Simulation summary

Crystal; Case; Theory; Remark; Highest phonon wavenumber at q = 0 (without LO–TO splitting) [cm-1]; measured
1T-TaS2; +1% [1-100] uniaxial strain, lateral dimensions fixed; LDA; without LO-TO splitting; 380; unstrained TaS2 (2H, P63/mmc): highest zone-centre phonon = 404 cm⁻¹ (single crystal, 300 K, Raman spectroscopy)